Simulation summary

Formula	Space group	System	experiment	Functional	Remark	Result
NbTa2N3(010) surface	#38	7.3 Å film	-	MACE-MPA-0 (machine-learned potential)	-	surface energy 2.58 J m⁻²
Ti2WHfO8	#35	Bi substitutional on Ti (BiTi) (site 2 of 2), 1 in 4	-	r2SCAN meta-GGA	doubtful	D(E) averaged from about 0.4 eV below to about 0.4 eV above EF 0.302 states/eV per atom
B-phase vanadium dioxide(001) surface	-	18.5 Å film	VO2 (P21/c): work function 4.81 eV	GGA-PBE	-	work function Φ 4.72 eV
rock salt scandium mononitride(110) surface	#225	7.9 Å film	-	GGA-PBEsol	-	surface energy 3.07 J m⁻²
NiRhAs	#129	neutral antisite Rh on the Ni sublattice (RhNi), 24-atom cell, from the pure elements	-	PET-OMat-S (machine-learned potential)	-	energy of formation 0.20 eV
rock salt lead(II) selenide	#225	-	band gap 0.27 eV (approximate)	WC	-	calculated largest spacing between adjacent energy levels near the Fermi level 0.394 eV; calculated occupied-unoccupied gap 0.394 eV
AlGaAsSb(11-20) surface	#156	6.3 Å film	-	GGA-PBE	doubtful: it includes the strain energy of another functional's geometry	surface energy 0.46 J m⁻²
MoSeTe	#8	free-standing 2D crystal, 1 layer	-	DFT-LDA	doubtful	electron affinity (EA) 4.45 eV
MoPt2	Immm	-	volume 14.77 Å³/atom (diffraction)	GGA-PBEsol	-	V/N 14.9 Å3/atom
Ti4LaPbSrNaO12	#111	-	-	GGA-PBE	-	orientationally averaged electronic relative permittivity εr,∞ 6.945; zero-frequency electronic refractive index (directional average) 2.635
L11 CuPt	-	neutral Pt monovacancy (VPt), 32-atom cell, Pt-rich	-	GGA-PBEsol	doubtful: it includes the strain energy of another functional's geometry	energy of formation 2.62 eV
Al2CoCu(110) surface	#123	8.0 Å film	-	GGA-PBE	-	D(E) averaged from about 0.2 eV below to about 0.2 eV above EF 0.538 states/eV per atom
SnZrS4	#12	free-standing 2D crystal, 1 layer	-	HSEsol	-	electron affinity (EA) 6.21 eV
SnMg2SiN4(100) surface	#82	4.7 Å film	-	GGA-PBE	-	electron affinity (EA) 3.68 eV
Al2W3TiC2(11-20) surface	#156	7.5 Å film	-	GGA-PBEsol	-	surface energy 2.83 J m⁻²
Mo3WTe8	#187	neutral Te monovacancy (VTe) (site 4 of 4), 36-atom cell, from the pure elements	-	vdW-DF-cx	doubtful: it includes the strain energy of another functional's geometry	energy of formation 2.53 eV
coesite (silicon dioxide)	-	neutral O monovacancy (VO) (site 3 of 5), 24-atom cell	undoped SiO2 (amorphous, fused silica): band gap 9.0 eV (298 K)	HSE06@PBE	-	calculated largest spacing between adjacent energy levels near the Fermi level 5.714 eV; calculated occupied-unoccupied gap 5.714 eV
B2CTe	-	Sb substitutional on Te (SbTe) in a sheet, 25% Sb	-	GGA-PBEsol	-	distance between the outermost atomic planes 3.235 Å; mean dopant-site bond length (CN = 3) 2.278 Å; relative variation of the area per atom -1.001 %
Mg4Hg2Se3Te3	#156	neutral antisite Te on the Se sublattice (TeSe) (site 1 of 3), 48-atom cell, from the pure elements	-	PBE+D3(BJ)	doubtful: it includes the strain energy of another functional's geometry	energy of formation 0.38 eV
LiTaO3 (lithium tantalate)	#63	(010)-oriented surface, 11.3 Å film	-	MACE-MPA-0 (machine-learned potential)	-	surface energy 2.66 J m⁻²
InBP2	#160	-	-	MACE-MPA-0 (machine-learned potential)	without LO-TO splitting	ω_max(Γ) 596 cm⁻¹
Au3AgMg4	#229	-	-	r2SCAN meta-GGA	-	formation energy per atom -0.53 eV/atom
fluorite-type CoSi2	Fm-3m	(111) surface, 9.2 Å film	-	GGA-PBEsol	-	surface energy 1.77 J m⁻²
HgCd3SeTe3	#8	-	-	Stillinger-Weber (force field)	-	V/N 32.3 Å3/atom
HfY2GeO7(010) surface	#8	13.9 Å film	-	TPSS	-	electron affinity (EA) 1.69 eV
Ni2RuSi6(001) surface	#71	5.8 Å film	-	r2SCAN meta-GGA	doubtful: it includes the strain energy of another functional's geometry	surface energy 1.82 J m⁻²
VN (vanadium mononitride)	-	(11-20)-oriented film, about 8 Å thick	-	GGA-PBE	doubtful	work function Φ 4.11 eV
HfZr3O8	#38	neutral O monovacancy (VO) (site 2 of 6), 24-atom cell	-	HSE06 hybrid DFT	-	calculated largest spacing between adjacent energy levels near the Fermi level 3.293 eV; calculated occupied-unoccupied gap 2.019 eV
GaIn5Pt3(100) surface	#119	9.1 Å film	-	GGA-PBE	-	calculated band gap 0.00 eV
Ge2SSe	#11	-	-	r2SCAN+rVV10+SOC	doubtful: it includes the strain energy of another functional's geometry	formation energy per atom -0.25 eV/atom
NiIrSi2	#26	-	-	r2SCAN meta-GGA	-	formation energy per atom -0.61 eV/atom
TiSi (titanium monosilicide)	-	(100)-oriented film, about 10 Å thick	-	GGA-PBEsol	-	work function Φ 3.06 eV